Computed values

[r²SCAN] Ga5AlAs6 (R3), +1.2% biaxial strain in the (0001) plane: theoretical min. direct gap = 0.937 eV
[MACE-MPA-0 (machine-learned potential)] Co2NiAg (R3m, no. 160): wavenumber of the lowest-lying optical phonon at the Brillouin zone centre (negative if imaginary) = 64.03 1/cm
[PBEsol] LaTaO4 (I-4m2), +1% uniaxial strain along [110], other dimensions held: elastic strain energy = 0.939 meV/atom, uniaxial stress σ (positive in tension) = 2.202 GPa
[PBE] SnGeSi2O8 (C2, no. 5): theoretical bandgap = 3.32 eV
[PBE] TaW2Co2 (I4/mmm, no. 139): electronic density of states near the Fermi level (within about 0.2 eV) = 1.143 states/eV per atom
[r²SCAN] LiNi2SnF9 (Cccm): magnetic moment = 0.00 μ_B/atom
[r2SCAN+D3(BJ)] WSnS4 (P-3m1, no. 164): ΔE_f = -0.53 eV atom⁻¹
[LDA] GeMoCSn (R3m, no. 160): ΔE_f = 0.59 eV atom⁻¹
[SevenNet-l3i5 (machine-learned potential)] WNbVSi6 (P2): Hill shear modulus = 62.54 GPa, E_VRH = 168.5 GPa
[r²SCAN] InSb3Se6 (R3m, no. 160) (remark: doubtful: the gap is so narrow that the bands may be inverted): hole conductivity effective mass (directional harmonic mean) = 0.335 m₀
[PBE] InMnO3 (P63/mmc, no. 194), (0001) plane strained biaxially by -2.4% (remark: not the ground state): electronic density of states near the Fermi level (within about 0.2 eV) = 0.152 states/eV per atom, spin polarization near the Fermi level = -25.74 %, largest atomic spin magnetic moment = 3.144 Bohr magnetons; vs lab value: InMnO3 (P63cm): ordered moment 3.25 μB (for Mn, at 1.5 K, by neutron diffraction, on a powder)
[PBEsol] nantokite (cuprous chloride), (110) plane strained biaxially by +1.5%: wavenumber of the lowest-lying optical phonon at the Brillouin zone centre (negative if imaginary) = 170.6 1/cm
[LDA] marcasite-type ruthenium diantimonide: Hill shear modulus = 88.48 GPa, E_VRH = 218.4 GPa, Poisson's ratio (Voigt–Reuss–Hill average) = 0.234, aggregate compressional wave velocity V_P = 5.307 km s⁻¹, shear sound speed (polycrystalline) = 3.127 km s⁻¹, θ_D from elastic constants = 373.5 K; vs lab value: Debye temperature 359 K (single crystal, calorimetric, specific heat)
[PBEsol] Zr4NbN5 (R-3m, no. 166): ΔE_f = -1.82 eV atom⁻¹
[HSE06@PBE] SnSi7C8 (Pm), -1.5% biaxial strain in the (001) plane: theoretical min. direct gap = 2.361 eV
[MACE-MPA-0 (machine-learned potential)] Hf2VN3 (I4/mmm, no. 139): bulk modulus B = 264 GPa
[MACE-MPA-0 (machine-learned potential)] Pd6GeSi2 (P-6, no. 174), (0001) plane strained biaxially by +1.5%: elastic strain energy = 2.429 meV/atom, average in-plane normal stress (+ tensile, − compressive) = 1.651 GPa
[HSE06@PBE] MgGa2S2Se2 (C2, no. 5), (001) plane strained biaxially by +2.25%: theoretical bandgap = 3.13 eV
[revTPSS] Pb2TiHfO6 (P4/mmm, no. 123) (remark: doubtful: it includes the strain energy of another functional's geometry): ΔE_f = -2.44 eV atom⁻¹
[PBE+D3(BJ)] TaTiS2Se2 (C2/m, no. 12): mean distance d_avg of the 6 nearest atoms from the Ti site = 2.507 angstrom
[PBE] SnSi3Ge4 (Amm2, no. 38), (010) plane strained biaxially by -2.4%: cell volume per atom = 23.1 A^3/atom
[r²SCAN] LaTiAl2O6 (Imm2): magnetic moment = 0.10 μ_B/atom
[HSE06@PBE] NaAsSeTe (R3m, no. 160): theoretical min. direct gap = 1.742 eV
[PBE+U+D4] Tl2AuCuO2 (C2/m, no. 12) (remark: doubtful: it relaxed to a cell whose proportions differ from the given one's by over 8%; without LO-TO splitting): ω_max(Γ) = 569 1/cm
[rev-vdW-DF2] CdPbAsCl (P3m1, no. 156): electronic density of states near the Fermi level (within about 0.2 eV) = 0.237 states/eV per atom
[PBE] InGaN2 (P3m1, no. 156), (0001) plane strained biaxially by -1% (remark: without LO-TO splitting): ω_max(Γ) = 629 1/cm
[PET-MAD-S 1.6 (machine-learned potential)] KAsTe2 (P4/mbm): cell volume per atom = 34.2 A^3/atom
[EAM (force field)] B2 NiAl (Pm-3m), -0.75% biaxial strain in the (001) plane: wavenumber of the lowest-lying optical phonon at the Brillouin zone centre (negative if imaginary) = 324.3 1/cm
[PET-OMat-S (machine-learned potential)] Ga2PSb (P3m1, no. 156): cell volume per atom = 25.4 A^3/atom
[HSE06+D4] SrAuAs (P63/mmc, no. 194): theoretical bandgap = 0.00 eV
[PBE] MgZn6O7 (Imm2, no. 44): hole conductivity effective mass (directional harmonic mean) = 0.517 m₀
[MACE-MPA-0 (machine-learned potential)] Ni2GeSi (Pmc21, no. 26), -3% axial strain in the [100] direction: cell volume per atom = 12.8 A^3/atom